Computed values

Task: estimate the DFT (PBEsol) result for Fe5Mn3 (space group Cmm2, no. 35).
Answer: unit cell dimension a 2.761 Å, b-axis lattice constant 3.920 Å, lattice parameter c 15.84 Å, calculated density 8.602 g/cc, average nearest-neighbor distance ⟨d_NN⟩ 2.389 Å and minimum first-shell distance around Fe 2.397 Å

Q: What does DFT (PBE) give for BaCaZr2O6 (space group P4/mmm)?
A: The unit cell dimension a is 4.176 Å, the lattice parameter c is 8.348 Å, the calculated density is 5.200 g/cc, the average nearest-neighbor distance ⟨d_NN⟩ is 2.244 Å, the minimum first-shell distance around O is 2.038 Å and the longest O–neighbour distance in the first coordination sphere is 2.135 Å.

Task: estimate the DFT (PBE) result for Cu2GaInO4 (space group P-3m1, no. 164) (remark: without LO-TO splitting).
Answer: highest-frequency Γ mode without LO–TO splitting 692 1/cm

Q: What does GW (G0W0 from PBE) give for Bi2S3 (space group R-3m, no. 166) (ε_biax = -0.75% in the (0001) plane)?
A: The calculated band gap is 1.14 eV.
Experiment gives unstrained Bi2S3 (orthorhombic, Pnma) a band gap of 1.3 eV.

Task: estimate the PBE+D3(BJ) result for S2Zr (space group P-3m1, no. 164) (remark: without LO-TO splitting).
Answer: highest-frequency Γ mode without LO–TO splitting 324 1/cm
Experiment gives it a highest zone-centre phonon of 334 cm⁻¹ (1T trigonal, 300 K, micro-Raman spectroscopy).

Task: estimate the HSE06@PBE result for CdO8Sn7 (space group Cm, no. 8) (remark: doubtful: the step to a band edge, which was taken from another method's bands, may not hold here).
Answer: calculated E_g (direct) 0.829 eV

Q: What does HSE06 hybrid DFT give for wurtzite CdSe?
A: The calculated band gap is 1.63 eV.
Experiment gives CdSe (P63mc) a band gap of 1.7 eV (hexagonal).

Q: What does DFT (PBEsol) give for Ta3V (space group Cmmm, no. 65)?
A: The density of electronic states g(E) within roughly 0.2 eV on either side of the Fermi level is 1.474 states/eV per atom and the mean Fermi speed is 3.745 10⁵ m/s.

Task: estimate the CHGNet 0.3.0 (machine-learned potential) result for ordered Ge0.75Si0.25O2 (space group P2, no. 3) (ε = +4.5% along [100], all other strain components zero).
Answer: strain energy 17.37 meV/atom and stress along the uniaxial loading direction (positive for tension) 12.78 GPa

Task: estimate the r2SCAN+D3(BJ)-ATM result for Ta2W2SSe7 (space group P3m1).
Answer: calculated band gap 0.00 eV

Task: estimate the r2SCAN+rVV10 result for ordered Ga0.5Al0.5Sb (space group P-4m2, no. 115).
Answer: V/N 28.8 A^3/atom

Task: estimate the DFT (PBE) result for BaP2Ru2 (space group I4/mmm, no. 139).
Answer: V/N 20.1 A^3/atom

Q: What does r2SCAN meta-GGA give for Al2NP (space group P3m1) (+2.4% biaxial strain in the (0001) plane) (remark: without LO-TO splitting)?
A: The highest-frequency Γ mode without LO–TO splitting is 664 1/cm.

Task: estimate the DFT (PBEsol) result for cubic perovskite BaO3Zr (initial space group: Pm-3m).
Answer: ν_H 0.247, isotropic aggregate V_P 6.875 km/s, transverse sound velocity v_t of the polycrystalline aggregate 3.983 km/s and Debye temperature (elastic) 537.0 K
In the lab, it shows a Poisson's ratio of 0.31 and a Debye temperature of 544 K (from elastic constants, ultrasonic pulse echo).

Q: What does DFT (PBEsol) give for CSi (space group P-6m2, no. 187) (remark: doubtful: it includes the strain energy of another functional's geometry)?
A: The relative energy E_rel (reference: Cm structure) is 516.9 meV/atom.

Task: estimate the PET-OMAD-S+D3(BJ) (machine-learned potential) result for S (space group P3221, no. 154) (ε_biax = -0.75% in the (0001) plane).
Answer: strain energy 0.304 meV/atom and average in-plane stress (σ_xx + σ_yy)/2 (tensile > 0) -0.289 GPa

Task: estimate the DFT (PBE) result for AlGaInP3 (space group P3m1, no. 156).
Answer: ΔE_f -0.39 eV per atom

Q: What does r2SCAN meta-GGA give for Al2CoNi2Ti (space group Amm2, no. 38) (ε = +1.6% along [010], all other strain components zero)?
A: The average nearest-neighbor distance ⟨d_NN⟩ is 2.427 Å, the minimum first-shell distance around Ti is 2.481 Å and the longest Ti–neighbour distance in the first coordination sphere is 3.113 Å.

Task: estimate the CHGNet 0.3.0 (machine-learned potential) result for MnFePd6 (space group Fm-3m) (-1.5% biaxial strain in the (001) plane).
Answer: strain energy 1.655 meV/atom and average in-plane stress (σ_xx + σ_yy)/2 (tensile > 0) -1.127 GPa

Task: estimate the DFT (PBE) result for Sc2Y2AlN5 (space group R3m) (remark: doubtful: the gap is so narrow that the bands may be crossed or inverted).
Answer: calculated E_g (direct) 0.991 eV

Task: estimate the DFT (PBE) result for TaMo2 (space group Fmmm).
Answer: density of electronic states g(E) within roughly 0.2 eV on either side of the Fermi level 0.534 states/eV per atom and mean Fermi speed 7.288 10⁵ m/s

Task: estimate the DFT (PBEsol) result for CdS6Zn5 (space group P3m1, no. 156) (+3% (0001) biaxial strain, out-of-plane dimension fixed).
Answer: strain energy 17.29 meV/atom and average in-plane stress (σ_xx + σ_yy)/2 (tensile > 0) 4.500 GPa

Q: What does DFT (PBE) give for F4Ge3P4Zn3 (space group Imm2, no. 44) (external pressure of 1.5 GPa)?
A: The unit cell dimension a is 7.530 Å, the b-axis lattice constant is 7.614 Å, the lattice parameter c is 8.933 Å, the calculated density is 3.981 g/cc, the average nearest-neighbor distance ⟨d_NN⟩ is 2.134 Å and the minimum first-shell distance around F is 2.041 Å.

Q: What does PET-OMat-S (machine-learned potential) give for W2ReS6O3 (space group Cmmm)?
A: The lowest optical phonon frequency at Γ (imaginary shown as negative) is -177.0 1/cm.